KMgSb (space group #194) by r²SCAN → volume 34.7 Å³/atom [measured: KMgSb (P4/nmm): volume 31.65 Å³/atom (diffraction)]